Computed values

Calculations on CSi7 (P3m1) with DFT-PBEsol yield a unit-cell parameter a of 3.632 Å, a unit-cell edge length c of 12.21 Å, a density of 2.485 g/cm³, a mean NN distance of 2.177 Å, a d_min(Si–first shell) of 1.921 Å and a distance from Si to its farthest first-shell neighbor of 2.356 Å.

With DFT-r2SCAN, we obtain for WN (P6_3mc) (biaxially strained by +3% in the (0001) plane) a unit-cell parameter a of 2.990 Å, a unit-cell edge length c of 6.304 Å, a density of 13.46 g/cm³, a mean NN distance of 1.982 Å, a d_min(W–first shell) of 1.982 Å and a distance from W to its farthest first-shell neighbor of 2.085 Å. As measured, unstrained WN (phase not stated) has a density of 15940 kg/m³, or 15.94 g/cm³.

Calculations on In2GeGa2Te5 (R3m) (biaxially strained by -0.5% in the (0001) plane) with DFT-PBEsol yield a unit-cell parameter a of 4.219 Å, a unit-cell edge length c of 51.59 Å, a density of 6.763 g/cm³, a mean NN distance of 2.957 Å, a d_min(Te–first shell) of 2.878 Å and a distance from Te to its farthest first-shell neighbor of 3.083 Å.

Calculations on Hf2Ta2NbC5 (R-3m) (biaxially strained by -1% in the (0001) plane) with DFT-PBEsol yield a unit-cell parameter a of 3.155 Å, a unit-cell edge length c of 39.28 Å, a density of 12.83 g/cm³, a mean NN distance of 2.232 Å, a d_min(Hf–first shell) of 2.263 Å and a distance from Hf to its farthest first-shell neighbor of 2.287 Å.

Calculations on TiIrO4 (Cmmm) (uniaxially strained by -1% along [001]) with DFT-PBEsol yield a unit-cell parameter a of 6.420 Å, a lattice constant b of 6.470 Å, a unit-cell edge length c of 3.027 Å, a density of 8.032 g/cm³, a mean NN distance of 1.964 Å and a d_min(Ti–first shell) of 1.959 Å.

Calculations on Ge2SeTe (P21/m) with r²SCAN+rVV10 yield a unit-cell parameter a of 4.350 Å, a lattice constant b of 4.038 Å, a unit-cell edge length c of 11.86 Å, a density of 5.693 g/cm³, a mean NN distance of 2.625 Å and a conventional unit-cell parameter β of 99.75 degrees.

Calculations on CuCr2Se2O10 (C2/m) with PBE+U yield a unit-cell parameter a of 9.243 Å, a lattice constant b of 6.090 Å, a unit-cell edge length c of 9.253 Å and a conventional unit-cell parameter β of 116.2 degrees.

With DFT-PBE, we obtain for CsPbClBr2 (P4/mmm) (at 1 GPa) a unit-cell parameter a of 5.927 Å, a unit-cell edge length c of 5.618 Å, a density of 4.504 g/cm³, a mean NN distance of 3.126 Å, a d_min(Pb–first shell) of 2.809 Å and a distance from Pb to its farthest first-shell neighbor of 2.964 Å.

With DFT-PBEsol, we obtain for ZrVSiGe (Pmm2) (at 10 GPa) a unit-cell parameter a of 3.563 Å, a lattice constant b of 7.178 Å, a unit-cell edge length c of 4.701 Å, a density of 6.710 g/cm³, a mean NN distance of 2.518 Å and a d_min(Ge–first shell) of 2.471 Å.

With DFT-PBEsol, we obtain for alpha-Zr (at p = 2 GPa) a unit-cell parameter a of 3.161 Å, a unit-cell edge length c of 5.095 Å, a density of 6.872 g/cm³, a mean NN distance of 3.134 Å, a d_min(Zr–first shell) of 3.134 Å and a distance from Zr to its farthest first-shell neighbor of 3.161 Å. As measured, Zr (α, hcp, P63/mmc) at ambient pressure has a = 3.231, c = 5.148 Å (298 K) and a density of 6.5 g/cm³ (298 K).

With DFT-PBE, we obtain for TiTaSiGe (Pmmm) (biaxially strained by -2% in the (010) plane) a unit-cell parameter a of 3.539 Å, a lattice constant b of 4.728 Å, a unit-cell edge length c of 7.422 Å, a density of 8.811 g/cm³, a mean NN distance of 2.548 Å and a d_min(Si–first shell) of 2.534 Å.

With DFT-PBEsol, we obtain for Co3NiGe2 (Pm) a unit-cell parameter a of 4.972 Å, a lattice constant b of 3.765 Å, a unit-cell edge length c of 7.172 Å, a density of 9.420 g/cm³, a mean NN distance of 2.351 Å and a conventional unit-cell parameter β of 91.01 degrees.

With PBE+U, we obtain for Mn2ZnO3 (Immm) a unit-cell parameter a of 3.125 Å, a lattice constant b of 4.470 Å and a unit-cell edge length c of 9.438 Å.

With DFT (LDA), we obtain for Ni (Im-3m) (at p = 10 GPa) a unit-cell parameter a of 2.686 Å, a density of 10.06 g/cm³, a mean NN distance of 2.326 Å, a d_min(Ni–first shell) of 2.326 Å, a distance from Ni to its farthest first-shell neighbor of 2.326 Å and a volume strain ε_V of -3.521 %. As measured, Ni (Fm-3m) at ambient pressure has a density of 8890 kg/m³ (298 K, 99.6% Ni). As measured, Ni (Im-3m) has a = 2.82 Å (film, 3.5 nm, grazing-angle XRD).

Calculations on CoPt2NiAl4 (I4mm) (-2% biaxial strain in the (001) plane) with DFT-PBEsol yield a unit-cell parameter a of 3.951 Å, a unit-cell edge length c of 13.28 Å, a density of 9.866 g/cm³, a mean NN distance of 2.518 Å, a d_min(Al–first shell) of 2.497 Å and a distance from Al to its farthest first-shell neighbor of 3.351 Å.

Calculations on MgW (Cmmm) with DFT-PBEsol yield a unit-cell parameter a of 3.344 Å, a lattice constant b of 4.233 Å, a unit-cell edge length c of 4.700 Å, a density of 10.39 g/cm³, a mean NN distance of 2.697 Å and a d_min(Mg–first shell) of 2.697 Å.